orthorhombic indium aluminum phosphide (InAlP$_2$) [Pmm2, #25] by DFT-LDA -> calculated band gap 1.35 eV; vs measured: In0.5Al0.5P (zincblende random alloy, F-43m): smallest direct gap 2.6 eV (film, low-temperature optical absorption)
orthorhombic Ti-Nb-Pt compound TiNb$_2$Pt [Ama2, #40] by HSE -> calculated band gap 0.00 eV
RbN3 [R-3m] by HSE -> calculated band gap 5.13 eV
orthorhombic Ti-Ir compound TiIr$_2$ [Cmmm, #65] by PBEsol+DMFT -> calculated band gap 0.00 eV